First-principles data

compound, space group, case, method, remark, volume [Å³/atom], observed
YPd₂Al₃, P6/mmm, (101̄0) plane strained biaxially by +3%, HISS, -, 18, -
fcc La, Fm3̄m, -, LDA, -, 32, volume 37.30 Å³/atom (diffraction)
In2Y6Ga3Si, I4mm, -, HSE12+SOC, -, 24, -
TiSi, P2₁/m, -, HSE12s, -, 14, -
Li2SnGeSe3S, Cm, -1.6% biaxial strain in the (100) plane, SevenNet-0 (machine-learned potential), -, 24, -
Sr₄AgAs, P2/m, -, rVV10, -, 42, -
LaMn₂Ge₂N, Cmmm, (001) plane strained biaxially by -1%, HSE03, -, 17, -
C40 CrSi₂, -, (0001) plane strained biaxially by -1%, PET-MAD-S 1.6 (machine-learned potential), -, 12, unstrained CrSi2 (P6422): volume 12.02 Å³/atom (diffraction)
NaHgI₃, C2/m, -, r²SCAN, -, 41, -
Ga₄SiGe₃O₁₄, R3̄m, -, r2SCAN+D3(BJ), -, 9, -
ordered AlP₀.₄As₀.₆, I4̄m2, -, vdW-DF2, -, 23, -
RbKTl2Ag4Te4, C2/m, -, HISS, -, 32, -
LaSi₂, P6/mmm, -, LDA, -, 21, -
W₃MoS₄Te₄, P3m1, -, rVV10, -, 22, -
Cs₂RbScF₆, Fm3̄m, -, SevenNet-l3i5 (machine-learned potential), -, 22, -
TiRu₃B, Pm3̄m, -, MS1, -, 13, -
V₃PdAu, Fmm2, -, HSE06, -, 14, -
Ti₂TaAl₉, Fmmm, -, EAM (force field), doubtful: it relaxed to a cell whose proportions differ from the given one's by over 8%, 17, -
CuSiSO2, Pmc21, at 4 GPa, rVV10, -, 13, -
HfZr₃C₂As₂, P3m1, -, MACE-MPA-0 (machine-learned potential), -, 16, -
Ca₂Pt₃Zn, R3̄m, -, r²SCAN, -, 18, -
CsNaIn2O2, Cm, -, LDA, -, 23, -
Cd5STe4, R3m, +1.6% uniaxial strain along [1-100], CHGNet 0.3.0 (machine-learned potential), -, 34, -
MgRh₂Al, P4/mmm, -, PBEsol, -, 14, -